Experiment gives RbMnSb (P4/nmm) a volume of 31.60 Å³/atom (diffraction). Calculations on RbMnSb (space group P4/nmm) with r2SCAN+rVV10 yield a volume of 31 Å³/atom.
Calculations on TaPtCoZn (space group F-43m) with GGA-PBEsol (remark: not the ground state; without LO-TO splitting) yield a top optical phonon of 189 cm-1.
With GGA-PBEsol, we obtain for TiNi4Cu5 (space group P4/mmm) a volume of 11 Å³/atom.
Calculations on CoPd5 (space group R32) (-3% isotropic strain within the (0001) plane) with GGA-PBEsol yield a lattice constant a of 4.552 Å, a lattice constant c of 13.68 Å, a density of 11.99 g/cm³, a mean distance to the nearest neighbour of 2.624 Å, a shortest distance from Co to its first shell of neighbours of 2.628 Å and a longest distance from Co to its first shell of neighbours of 2.737 Å.
With MACE-MPA-0 (machine-learned potential), we obtain for Mn2FeCoC4 (space group I-4) (-2.4% uniaxial strain along [001]) a volume of 9 Å³/atom.
Calculations on Mo2WSe6 (space group C2/m) with LDA (remark: doubtful: it includes the strain energy of another functional's geometry) yield an energy of formation of -0.4 eV/atom.
With GGA-PBEsol, we obtain for GdY3Lu4O12 (space group Pm) a mean distance from the Lu site to its 6 nearest neighbours of 2.198 Å.
Calculations on Cu2ZnGeS2Te2 (space group C2) (+2.4% isotropic strain within the (001) plane) with HLE17 yield a calculated smallest direct gap of 0.543 eV.
Calculations on Sr2Ca3Ni2 (space group C2/m) (with the lattice vectors of Sr2Ca3Pt2) with r²SCAN yield a mean distance to the nearest neighbour of 3.002 Å and a mean distance from the Ni site to its 7 nearest neighbours of 3.048 Å.
With TPSS, we obtain for Co4CuAl5 (space group R-3m) a calculated band gap of 0.0 eV.
Calculations on FeCoMnNi (space group P2/m) with SevenNet-l3i5 (machine-learned potential) (remark: not the ground state) yield an energy of formation of 0.0 eV/atom.
With mTASK, we obtain for MnFeZrGe2 (space group I-4m2) (pressurized to 3 GPa) a calculated band gap of 0.0 eV.